Simulation summary

Task: estimate the r2SCAN meta-GGA result for CoPt [P6_3/mmc, No. 194].
Answer: largest atomic moment 2.16 μB, magnetisation 1.01 T, size of the spin polarisation at Fermi level 65 % and lead of parallel spins over the best other order 77.1 meV per magnetic atom
Measurements on CoPt (L1_0, P4/mmm) find a saturation magnetisation of 1.01 T. Measurements on CoPt (P4/mmm) find an ordered moment of 1.7 μB (powder, for Co, neutron diffraction).

Task: estimate the r2SCAN+U result for Na23Tb3Mn10O36 [P1] (remark: 4f moments left out; the magnetic order is undecided).
Answer: largest atomic moment 2.72 μB, magnetisation 0.00 T and lead of parallel spins over the best other order -4 meV per magnetic atom

Q: What does r2SCAN+U give for NaCaCo2F7 [Imma]?
A: The largest atomic moment is 2.63 μB, the magnetisation is 0.00 T and the lead of parallel spins over the best other order is -14.7 meV per magnetic atom.

Q: What does r2SCAN meta-GGA give for Ni6Fe3Si3O16 [R3m, No. 160] (remark: the magnetic order is undecided)?
A: The largest atomic moment is 3.70 μB, the magnetisation is 0.69 T, the size of the spin polarisation at Fermi level is 100 % and the lead of parallel spins over the best other order is -96 meV per magnetic atom.

Q: What does DFT (PBE) give for CrF3·H2O [Cmcm]?
A: The largest atomic moment is 2.33 μB, the magnetisation is 0.45 T and the lead of parallel spins over the best other order is 0.0 meV per magnetic atom.

Task: estimate the r2SCAN meta-GGA result for Al2CrO4 [Imma, No. 74].
Answer: largest atomic moment 3.00 μB, magnetisation 0.00 T and lead of parallel spins over the best other order -143.3 meV per magnetic atom

Q: What does DFT (PBE) give for Li4CoO4 [Cmcm]?
A: The largest atomic moment is 2.83 μB, the magnetisation is 0.00 T and the lead of parallel spins over the best other order is -69 meV per magnetic atom.

Q: What does r2SCAN+rVV10 give for MnAlSi [P4/nmm]?
A: The largest atomic moment is 2.18 μB, the magnetisation is 0.59 T, the size of the spin polarisation at Fermi level is 26 % and the lead of parallel spins over the best other order is 20 meV per magnetic atom.

Task: estimate the DFT (PBE) result for TmCrO4 [I4_1/amd, No. 141] (remark: 4f moments left out).
Answer: largest atomic moment 0.75 μB, magnetisation 0.15 T, size of the spin polarisation at Fermi level 100 % and lead of parallel spins over the best other order 13 meV per magnetic atom

Q: What does DFT (PBE) give for Rb2IrF6 [P-3m1]?
A: The largest atomic moment is 0.49 μB, the magnetisation is 0.07 T, the size of the spin polarisation at Fermi level is 100 % and the lead of parallel spins over the best other order is 2 meV per magnetic atom.

Task: estimate the DFT (PBE) result for NaGd2F7 [C2, No. 5].
Answer: largest atomic moment 6.83 μB, magnetisation 0.00 T and lead of parallel spins over the best other order 0.0 meV per magnetic atom

Task: estimate the r2SCAN+U result for Li3NiF5 [Cm].
Answer: largest atomic moment 1.73 μB, magnetisation 0.00 T and lead of parallel spins over the best other order -20.4 meV per magnetic atom

Task: estimate the r2SCAN meta-GGA result for Ca2MnFeO5 [Pmc2_1, No. 26].
Answer: largest atomic moment 3.52 μB, magnetisation 0.00 T and lead of parallel spins over the best other order -189 meV per magnetic atom

Task: estimate the r2SCAN+U result for CsW2Cl7 [P4_2/mmc, No. 131].
Answer: largest atomic moment 1.93 μB, magnetisation 0.00 T and lead of parallel spins over the best other order -48.4 meV per magnetic atom

Task: estimate the r2SCANh result for FeO [R-3m, No. 166].
Answer: largest atomic moment 3.49 μB, magnetisation 0.00 T and lead of parallel spins over the best other order -13 meV per magnetic atom
As measured, FeO (Fm-3m) has an ordered moment of 4.03 μB (for Fe, for the composition Fe₀.₉₉O, at 8 K, by neutron diffraction, on a powder).

Q: What does DFT (PBE) give for ScHfFe4 [F-43m]?
A: The largest atomic moment is 1.86 μB, the magnetisation is 0.83 T, the size of the spin polarisation at Fermi level is 11 % and the lead of parallel spins over the best other order is 93 meV per magnetic atom.

Task: estimate the r2SCAN meta-GGA result for LiCu4FeO8 [F-43m].
Answer: largest atomic moment 3.52 μB, magnetisation 0.25 T and lead of parallel spins over the best other order -153 meV per magnetic atom

Q: What does r2SCAN+rVV10 give for NiGeAs2O6 [R3, No. 146]?
A: The largest atomic moment is 1.62 μB, the magnetisation is 0.00 T and the lead of parallel spins over the best other order is -6 meV per magnetic atom.

Task: estimate the r2SCAN meta-GGA result for LiCaNiF6 [C2/c, No. 15] (remark: the magnetic order is undecided).
Answer: largest atomic moment 0.84 μB

Task: estimate the r2SCAN meta-GGA result for CuFeBr4 [P-42c].
Answer: largest atomic moment 3.71 μB, magnetisation 0.00 T and lead of parallel spins over the best other order -10 meV per magnetic atom

Task: estimate the r2SCAN+rVV10 result for Ba3Ca3SnBi2 [P-62m].
Answer: largest atomic moment 0.14 μB, magnetisation 0.07 T, size of the spin polarisation at Fermi level 97 % and lead of parallel spins over the best other order 52 meV per magnetic atom

Task: estimate the r2SCAN+rVV10 result for Cs2BeMn2Se4 [P4_2/nnm, No. 134].
Answer: largest atomic moment 4.16 μB, magnetisation 0.00 T and lead of parallel spins over the best other order -111 meV per magnetic atom

Q: What does r2SCAN meta-GGA give for defect pyrochlore PbTcO3?
A: The largest atomic moment is 1.46 μB, the magnetisation is 0.42 T, the size of the spin polarisation at Fermi level is 96 % and the lead of parallel spins over the best other order is 13 meV per magnetic atom.

Task: estimate the r2SCAN meta-GGA result for SrCuGe2O6 [P-1].
Answer: largest atomic moment 0.67 μB, magnetisation 0.00 T and lead of parallel spins over the best other order -3 meV per magnetic atom